First-principles data

Compound & Symmetry & Case & Theory & Remark & Result & experimental value \\
\hline
SnSi$_{2}$Ge$_{3}$(100) slab & I$\bar{4}$m2 & 4.1 Å film, hydrogen-capped & PBE0@PBE & - & calculated smallest direct gap 2.854 eV & - \\
Fe$_{2}$CoNi & P4/mmm & - & PBEsol & - & density of states within about 0.2 eV of the Fermi level 1.409 states/eV per atom; mean Fermi velocity 2.397 10⁵ m/s; spin polarisation near the Fermi level 36.73 %; largest spin moment on one atom 2.001 μB & - \\
ordered TiNiSi$_{0.25}$Ge$_{0.75}$ & Pm & - & PBE & - & mean distance from Ge to its 9 nearest neighbours 2.538 Å; mean distance from Si to its 9 nearest neighbours 2.495 Å & - \\
Ga$_{2}$AlAs$_{2}$Sb & P3m1 & - & PBE & - & bulk modulus 57 GPa & - \\
tetragonal lanthanum vanadate(110) slab & I4$_{1}$/amd & 5.3 Å film & PET-OMat-S (machine-learned potential) & - & surface energy 0.58 J/m2 & - \\
ordered Sc$_{0.5}$In$_{0.5}$N & R$\bar{3}$m & - & PBEsol & - & lattice constant a 3.252 Å; lattice constant c 15.57 Å; density 6.562 g/cm³; mean distance to the nearest neighbour 2.264 Å; mean distance from Sc to its 6 nearest neighbours 2.245 Å & - \\
ordered PtSe$_{1.75}$Te$_{0.25}$ & - & Sb-for-Se substitution (site 6 of 7) in a sheet, 7.14% Sb & PBEsol & doubtful & work function 5.14 eV & - \\
NaCl-type cerium monosulfide(110) slab & - & 9.9 Å film & MACE-MPA-0 (machine-learned potential) & - & surface energy 1.09 J/m2 & - \\
ScTaMnCo & P4mm & - & PBEsol & - & lowest optical phonon at the zone centre (negative if imaginary) 109.1 cm⁻¹ & - \\
ordered Hf$_{0.5}$Ti$_{0.5}$O$_{2}$(100) slab & Pmma & 7.8 Å film & PBEsol & - & mean distance to the nearest neighbour 1.915 Å; distance between the film's outermost nuclei 6.420 Å; shortest distance between two atoms 1.788 Å & - \\
ordered Mg$_{0.25}$Cd$_{0.25}$Zn$_{0.5}$O & P3m1 & - & LDA & - & formation energy -1.75 eV/atom & - \\
TiRuO4 & I41md & (110) surface, 9.3 Å film & r2SCAN & doubtful: it includes the strain energy of another functional's geometry & surface energy 1.46 J/m2 & - \\
Ba$_{3}$Ac & P6$_{3}$/mmc & - & r2SCAN & - & lattice constant a 8.734 Å; lattice constant c 7.025 Å & - \\
InSbSeTe$_{2}$ & R3m & 2D slab, 2 layers & HSE03 & doubtful & ionization energy 4.46 eV & - \\
GaAlO$_{3}$ & R3m & 2D slab, 1 layer & HSE06 & - & calculated band gap 3.08 eV & GaAlO3 (alloy, R-3c): band gap 6.45 eV (film, XPS energy-loss onset) \\
ordered Ga$_{0.25}$Al$_{0.75}$P$_{0.5}$Sb$_{0.5}$ & P$\bar{4}$m2 & S-for-P substitution, 1 in 8 & PET-OMat-S (machine-learned potential) & - & substitution energy -0.06 eV & - \\
Fe$_{3}$CoB$_{2}$ & Fmm2 & Mn-for-Fe substitution (next to 4 B, 3 Co and 8 Fe), under +1.6% of biaxial strain in the (010) plane ({110} on the underlying tetragonal axes), 8.33% Mn & LDA & - & density of states within about 0.4 eV of the Fermi level 0.919 states/eV per atom; spin polarisation near the Fermi level -3.97 %; net spin moment of the cell 20.97 μB; largest spin moment on one atom 1.636 μB & - \\
MgNSe$_{3}$ & R$\bar{3}$ & 2D slab, 2 layers & LDA & - & density of states within about 0.2 eV of the Fermi level 0.180 states/eV per atom & - \\
CaCu5-type LaNi5 & P6/mmm & - & PBE & - & lattice constant a 4.998 Å; lattice constant c 3.985 Å & a = 5.016, c = 3.982 Å (CaCu5 type) \\
Rb$_{4}$TiSe$_{4}$ & P$\bar{4}$3m & neutral Ti-site vacancy, 36-atom cell & HSE06 & - & calculated widest gap near the Fermi level 2.484 eV; calculated gap between filled and empty levels 0.700 eV; net spin moment of the cell 4 μB; largest spin moment on one atom 0.501 μB & - \\
H$_{2}$NiO$_{2}$ & P$\bar{3}$m1 & - & LDA+U & - & largest spin moment on one atom 1.691 μB & ordered moment 2 μB (beta, brucite type, powder, for Ni, neutron diffraction) \\
TaGeSi(0001) slab & P3$_{2}$12 & 6.7 Å film & PBE & - & surface energy 2.01 J/m2 & - \\
ordered Sc$_{0.5}$Al$_{0.5}$N(11$\bar{2}$0) slab & R$\bar{3}$m & 4.5 Å film & PBEsol & - & surface energy 3.11 J/m2 & - \\
B3 aluminium phosphide & - & - & LAK & - & calculated band gap 2.40 eV & band gap 2.45 eV (300 K, indirect) \\